First-principles data

compound, symmetry, system, theory, remark, result, lab value
In3 Mg1 (100) surface, I4/mmm, slab thickness = 6.9 Å, PBE+D3(BJ), -, work function 4.0 eV, -
B2 Ta1, -, "(11-20) film, approx. thickness 9 Å, Mo instead of the outermost Ta", DFT (LDA), -, work function 5.7 eV, -
Ge2 S1 Se1, P21/m, "sheet, 1 layer thick", GLLB-SC, -, calculated smallest direct gap 2.274 eV, "bulk Ge2 S1 Se1 (alloy, Pnma): smallest direct gap 1.38 eV (polarised absorption and photoreflectance)"
α-Ga2O3, R-3c, "(0001) surface, 9.1 Å film", PBEsol+D3(BJ), -, ionization potential 7.0 eV, -
HfTaNbN3, Cm, -, MACE-MPA-0 (machine-learned potential), -, volume 11 Å³ per atom, -
Ga4Se3Te3, Cm, -, PBE+D3(BJ), -, lattice constant a 15.34 Å; lattice constant b 3.831 Å; lattice constant c 8.362 Å; density 6.112 g/cm³; mean distance to the nearest neighbour 2.629 Å; β of the conventional cell 96.35 °, -
Ag1 In1 (11-20) surface, P3m1, slab thickness = 9.4 Å, rSCAN, doubtful: it includes the strain energy of another functional's geometry, surface energy 0.5 J/m², -
CoNiSi2, Pmc21, -, SevenNet-0 (machine-learned potential), -, volume 12 Å³ per atom, -